DFT results

| compound | symmetry | case | experimental value | functional | remark | result |
|---|---|---|---|---|---|---|
| wurtzite zinc telluride | - | -3% axial strain along [0001] at fixed cross-section | unstrained ZnTe (zinc blende, F-43m): highest zone-centre phonon = 177 cm⁻¹ (single crystal, 300 K, off-resonance Raman) | bond-order (force field) | without LO-TO splitting | top zone-centre optical mode 250 cm-1 |
| Zr3TiPt4Si4 | Pm | - | - | r²SCAN | doubtful: the average over energy may be far from the value at the Fermi level itself, and can even change the other way | N(E) within ~0.4 eV of E_F 0.287 states/eV per atom |